Calculated properties

r2SCAN run on K2HgTe [Fm-3m] (remark: without LO-TO splitting) finished: highest Γ-point phonon frequency = 114 cm^-1
PET-OMAD-S (machine-learned potential) run on Si5C [P-6m2], -1% uniaxial strain along [1-100] (remark: without LO-TO splitting) finished: highest Γ-point phonon frequency = 724 cm^-1
r2SCAN run on InAlO3 [R3m], at 3 GPa (remark: without LO-TO splitting) finished: highest Γ-point phonon frequency = 683 cm^-1
PET-MAD-S 1.6 (machine-learned potential) run on Zn2InN [P63/mmc] (remark: without LO-TO splitting) finished: highest Γ-point phonon frequency = 381 cm^-1
r2SCAN run on Ba6Cu2AuBi3 [Immm] (remark: without LO-TO splitting) finished: highest Γ-point phonon frequency = 98 cm^-1
MACE-MPA-0 (machine-learned potential) run on Hg2Cd3 [C2/m] (remark: doubtful: it relaxed to a cell whose proportions differ from the given one's by over 8%; without LO-TO splitting) finished: highest Γ-point phonon frequency = 120 cm^-1
PBEsol run on NaLi2BiBr6 [R-3], +0.75% biaxial strain in the (0001) plane (remark: without LO-TO splitting) finished: highest Γ-point phonon frequency = 257 cm^-1
r2SCAN run on SrMgAu2Sn2 [P-3m1] (remark: without LO-TO splitting) finished: highest Γ-point phonon frequency = 191 cm^-1
PBEsol run on B4P2AsSb [R3m] (remark: without LO-TO splitting) finished: highest Γ-point phonon frequency = 796 cm^-1
r2SCAN run on trigonal BaSi2 [P-3m1] (remark: without LO-TO splitting) finished: highest Γ-point phonon frequency = 402 cm^-1; vs lab value: BaSi2 (orthorhombic, Pnma): highest zone-centre phonon = 486 cm⁻¹ (film, Raman microscopy)
SevenNet-l3i5 (machine-learned potential) run on Sc3RhNi2 [P4/mmm] (remark: without LO-TO splitting) finished: highest Γ-point phonon frequency = 270 cm^-1
PET-OMAD-S (machine-learned potential) run on Ga2Ge [C2/m] (remark: without LO-TO splitting) finished: highest Γ-point phonon frequency = 135 cm^-1
PBEsol run on W2IrRu [P4/mmm] (remark: without LO-TO splitting) finished: highest Γ-point phonon frequency = 220 cm^-1
r2SCAN run on CoCuPd8 [Cmmm] (remark: without LO-TO splitting) finished: highest Γ-point phonon frequency = 236 cm^-1
r2SCAN run on La2Ni2Al [Immm] (remark: without LO-TO splitting) finished: highest Γ-point phonon frequency = 270 cm^-1
MACE-MPA-0 (machine-learned potential) run on SrMg2Sb2O8 [R-3] (remark: without LO-TO splitting) finished: highest Γ-point phonon frequency = 749 cm^-1
HSE06 run on Cd3Zn2Se2Te3 [R3m], +0.75% biaxial strain in the (0001) plane (remark: without LO-TO splitting) finished: highest Γ-point phonon frequency = 216 cm^-1
r2SCAN run on In3Ga2AsSb4 [R3m], -2.25% uniaxial strain along [0001] (remark: without LO-TO splitting) finished: highest Γ-point phonon frequency = 247 cm^-1
PBEsol run on CaAg2Sn3 [P6/mmm] (remark: without LO-TO splitting) finished: highest Γ-point phonon frequency = 175 cm^-1
r2SCAN run on BaPb2F6 [Immm], at 2.5 GPa (remark: without LO-TO splitting) finished: highest Γ-point phonon frequency = 328 cm^-1
r2SCAN run on Al5N3As2 [Cm] (remark: without LO-TO splitting) finished: highest Γ-point phonon frequency = 684 cm^-1
PET-OMAD-S (machine-learned potential) run on Ta2HfW5 [Pmm2] (remark: without LO-TO splitting) finished: highest Γ-point phonon frequency = 243 cm^-1
LDA run on NaO2F2 [C2/m] (remark: without LO-TO splitting) finished: highest Γ-point phonon frequency = 1641 cm^-1
r2SCAN+D3(BJ) run on HfZr2Se3Te3 [P3m1] (remark: without LO-TO splitting) finished: highest Γ-point phonon frequency = 245 cm^-1
EAM (force field) run on TiCo2Pt [P4/mmm], -2.25% biaxial strain in the (001) plane, other dimensions held (remark: doubtful: it relaxed to a cell whose proportions differ from the given one's by over 8%; without LO-TO splitting) finished: highest Γ-point phonon frequency = 330 cm^-1
rev-vdW-DF2 run on gray Se, +3.38% shear strain between [0001] and [1-100] (remark: without LO-TO splitting) finished: highest Γ-point phonon frequency = 208 cm^-1; vs lab value: unstrained Se (P3221): highest zone-centre phonon = 237 cm⁻¹ (Raman-active A1 mode)
r2SCAN run on In4GaP2Sb3 [R3m], on the lattice of In4GaAs2Sb3 (remark: without LO-TO splitting) finished: highest Γ-point phonon frequency = 297 cm^-1
MACE-MPA-0 (machine-learned potential) run on Rb2SeBr4I2 [C2/m] (remark: without LO-TO splitting) finished: highest Γ-point phonon frequency = 189 cm^-1
r2SCAN run on NiPt5Cu4Ga2 [C2/m], at 8 GPa (remark: without LO-TO splitting) finished: highest Γ-point phonon frequency = 258 cm^-1
PBEsol run on Cd5S3Se2 [R3m] (remark: without LO-TO splitting) finished: highest Γ-point phonon frequency = 290 cm^-1
PBEsol run on CrPtS2 [R-3m] (remark: without LO-TO splitting) finished: highest Γ-point phonon frequency = 479 cm^-1
PET-OMat-S (machine-learned potential) run on Ir2CuNi [I-4m2] (remark: without LO-TO splitting) finished: highest Γ-point phonon frequency = 237 cm^-1